Calculated properties

compound & space group & case & functional & remark & result & lab value \\
\hline
trigonal Eu$_{2}$H$_{3}$Cl & P-3m1 & I atom occupying a Cl lattice site (I$_{Cl}$), 1 of 4 replaced & PBEsol+SOC & doubtful & total spin moment m$_{s}$ of the cell 55.69 μB; maximum local spin moment 6.593 μB; maximum absolute local orbital moment 0.125 μB & - \\
tetragonal Ga$_{9}$TiSc$_{2}$ & P4/mmm & neutral Ti on the Ga site (Ti$_{Ga}$) (site 3 of 4), 24-atom simulation cell, with respect to the elemental phases & rev-vdW-DF2 & doubtful: it includes the strain energy of another functional's geometry & ΔE$_{f}$ 0.30 eV & - \\
orthorhombic Ga$_{4}$ZrSc & Imm2 & (010) facet, 13.1-Å-thick slab & r²SCAN & - & work function 4.35 eV & - \\
tetragonal VNbO$_{5}$ & P4/nmm & (100) facet, 16.9-Å-thick slab & GGA-PBEsol & - & ionisation energy 7.38 eV & - \\
Fe5CoNi4 & P4/mmm & - & GGA-PBEsol & - & near-Fermi-level density of states (DOS, window half-width ≈ 0.4 eV) 0.991 states/eV per atom; spin polarization P close to the Fermi level -19.20 %; maximum local spin moment 2.588 μB & - \\
tetragonal Zr$_{4}$HfC$_{5}$ & I4/mmm & (110) facet, 9.3-Å-thick slab & r²SCAN & - & average nearest-neighbor distance 2.291 angstrom; slab thickness between the outermost nuclei 7.005 angstrom; shortest interatomic distance d$_{min}$ 2.221 angstrom & - \\
tetragonal CuY$_{2}$Ca & P4/mmm & neutral Cu monovacancy (V$_{Cu}$), calculated in a cell of 32 atoms & r²SCAN & - & mean radial shift ⟨Δr⟩ of the defect's first neighbours (negative if inward) -0.003 angstrom; maximum displacement of a host atom from its unrelaxed position 0.026 angstrom & - \\
wurtzite-stannite CdLi$_{2}$GeS$_{4}$ & - & - & HSEsol & - & calculated E$_{g}$ (direct) 3.367 eV & band gap = 3.1 eV \\
orthorhombic PtMg$_{2}$Sr & Cmcm & (001) facet, 4.1-Å-thick slab & HSE & doubtful: it includes the strain energy of another functional's geometry & surface energy per unit area 0.73 J/m² & - \\
4H hexagonal elemental silver & - & (11-20) facet, 5.7-Å-thick slab & r²SCAN & - & work function 4.08 eV & Ag (fcc, Fm-3m): work function = 4.27 eV (He I UPS) \\
rhombohedral Ta$_{3}$Mg$_{5}$N$_{8}$ & R-3m & neutral Mg monovacancy (V$_{Mg}$) (site 2 of 3), calculated in a cell of 32 atoms & r²SCAN & - & mean radial shift ⟨Δr⟩ of the defect's first neighbours (negative if inward) 0.079 angstrom; maximum displacement of a host atom from its unrelaxed position 0.187 angstrom & - \\
tetragonal PdBaTe & I4$_{1}$md & - & PET-OMat-S (machine-learned potential) & - & E$_{f}$ -1.19 eV atom⁻¹ & - \\
orthorhombic Ga$_{5}$AgCa$_{6}$ & Cmmm & - & LDA & - & near-Fermi-level density of states (DOS, window half-width ≈ 0.4 eV) 0.507 states/eV per atom & - \\
hcp aluminum & - & Co at a substitutional site (Co$_{Al}$), 1 of 36 replaced & optB88-vdW & doubtful & near-Fermi-level density of states (DOS, window half-width ≈ 0.4 eV) 0.399 states/eV per atom & - \\
tetragonal Pt$_{5}$Ru$_{3}$ & P4/mmm & Ag atom occupying a Ru lattice site (Ag$_{Ru}$) (site 2 of 2), 8.33% Ag-doped & GGA-PBEsol & - & near-Fermi-level density of states (DOS, window half-width ≈ 0.4 eV) 1.301 states/eV per atom & - \\
trigonal Ga$_{8}$P$_{3}$As$_{2}$Sb$_{3}$ & P3m1 & neutral Ga monovacancy (V$_{Ga}$) (next to 4 P), calculated in a cell of 48 atoms & PBEsol+D3 & - & calculated gap between the highest occupied and lowest unoccupied levels 0.000 eV & - \\